{"compound": "Sr2CoWO6", "space_group": "Fm-3m", "lab value": "Sr2CoWO6 (P21/c): volume = 12.39 Å³/atom (diffraction)", "method": "PET-OMat-S (machine-learned potential)", "average volume per atom [Å3/atom]": 12.9}
{"compound": "RuCuZn2", "space_group": "R-3m", "method": "PBEsol", "average volume per atom [Å3/atom]": 13.0}
{"compound": "NdAlSi2", "space_group": "P-3m1", "method": "HSE06", "average volume per atom [Å3/atom]": 20.5}
{"compound": "TiZnIn", "space_group": "P63/mmc", "method": "MACE-MPA-0 (machine-learned potential)", "average volume per atom [Å3/atom]": 17.6}
{"compound": "CoNiIn12", "space_group": "I4/mmm", "method": "PBEsol", "average volume per atom [Å3/atom]": 22.6}
{"compound": "Ta8Cd", "space_group": "I4/mmm", "method": "PET-OMAD-S (machine-learned potential)", "average volume per atom [Å3/atom]": 17.9}
{"compound": "BaAg2As2", "space_group": "I4/mmm", "system": "at 2 GPa", "lab value": "BaAg2As2 (I4/mmm) at ambient pressure: volume = 23.02 Å³/atom (295 K, diffraction)", "method": "PBEsol", "average volume per atom [Å3/atom]": 22.0}
{"compound": "Cr3SiP", "space_group": "Cmcm", "method": "SevenNet-0 (machine-learned potential)", "average volume per atom [Å3/atom]": 13.0}
{"compound": "TiMoGe", "space_group": "Pnma", "system": "at 7.5 GPa", "method": "OFR2", "average volume per atom [Å3/atom]": 15.0}
{"compound": "CaAuSb", "space_group": "P63mc", "system": "+2.4% biaxial strain in the (10-10) plane", "lab value": "unstrained CaAuSb (P63/mmc): volume = 23.85 Å³/atom (diffraction)", "method": "PBEsol", "average volume per atom [Å3/atom]": 24.4}
{"compound": "Na2ZnSnSe4", "space_group": "I-42m", "method": "r2SCAN", "average volume per atom [Å3/atom]": 24.3}
{"compound": "C2H8INOGe", "space_group": "P-1", "system": "at 4.5 GPa", "method": "HSE06+D3", "average volume per atom [Å3/atom]": 9.9}
{"compound": "NbSb6O12", "space_group": "R-3", "method": "PBEsol", "average volume per atom [Å3/atom]": 14.9}
{"compound": "Al2Se5", "space_group": "C2/m", "system": "at 4.5 GPa", "method": "rVV10", "average volume per atom [Å3/atom]": 22.7}
{"compound": "IrCo4", "space_group": "I4/m", "method": "PBEsol", "average volume per atom [Å3/atom]": 11.0}
{"compound": "Mg2Hg2SSe3", "space_group": "R3m", "system": "-1.5% uniaxial strain along [1-100]", "method": "PET-OMAD-S (machine-learned potential)", "average volume per atom [Å3/atom]": 26.4}
{"compound": "ZrIr2Au", "space_group": "P4/mmm", "system": "-2% uniaxial strain along [001]", "method": "r2SCAN", "average volume per atom [Å3/atom]": 16.1}
{"compound": "TiVMo2O6", "space_group": "R3", "system": "+1% uniaxial strain along [0001]", "method": "r2SCAN", "average volume per atom [Å3/atom]": 10.5}
{"compound": "TlLaIn2Cl6", "space_group": "R3", "method": "r2SCAN", "remark": "doubtful: it relaxed to a cell whose proportions differ from the given one's by over 8%", "average volume per atom [Å3/atom]": 33.6}
{"compound": "CsInSe2", "space_group": "C2/c", "method": "r2SCAN", "average volume per atom [Å3/atom]": 38.5}
{"compound": "CrP2", "space_group": "P63/mmc", "method": "r2SCAN", "average volume per atom [Å3/atom]": 14.4}
{"compound": "Ir3Si4", "space_group": "R-3m", "method": "optPBE-vdW", "average volume per atom [Å3/atom]": 15.8}
{"compound": "layered perovskite K2SrTa2O7", "lab value": "volume = 14.42 Å³/atom (diffraction)", "method": "HSE06", "average volume per atom [Å3/atom]": 14.4}
{"compound": "Hg3Zn3Se4Te2", "space_group": "Cm", "system": "+0.8% biaxial strain in the (100) plane", "method": "r2SCAN", "average volume per atom [Å3/atom]": 28.2}
{"compound": "ordered PbS0.2Te0.4Se0.4", "space_group": "Imm2", "system": "+1.5% uniaxial strain along [010]", "method": "r2SCAN", "average volume per atom [Å3/atom]": 31.5}
{"compound": "Ti4CoAg8Al3", "space_group": "P4/mmm", "system": "at 8 GPa", "method": "HSE06", "average volume per atom [Å3/atom]": 15.7}
{"compound": "PdZnO2", "space_group": "R-3m", "method": "PBEsol", "average volume per atom [Å3/atom]": 11.4}
{"compound": "Mg2CuAlSe4", "space_group": "I-42m", "method": "PBEsol", "average volume per atom [Å3/atom]": 23.7}
{"compound": "Hf5MnRh4", "space_group": "P4/mmm", "method": "HSE03", "average volume per atom [Å3/atom]": 16.9}
{"compound": "MgIn2S4", "space_group": "P63mc", "system": "+0.5% uniaxial strain along [1-100]", "lab value": "unstrained MgIn2S4 (Fd-3m): volume = 21.80 Å³/atom (diffraction)", "method": "r2SCAN+D3(BJ)", "average volume per atom [Å3/atom]": 23.3}
{"compound": "L12 Fe3Ge", "lab value": "Fe3Ge (P63/mmc): volume = 12.21 Å³/atom (diffraction)", "method": "MACE-MPA-0 (machine-learned potential)", "average volume per atom [Å3/atom]": 12.2}
{"compound": "Cu3IrIn8", "space_group": "Pm-3m", "method": "optB88-vdW", "average volume per atom [Å3/atom]": 22.0}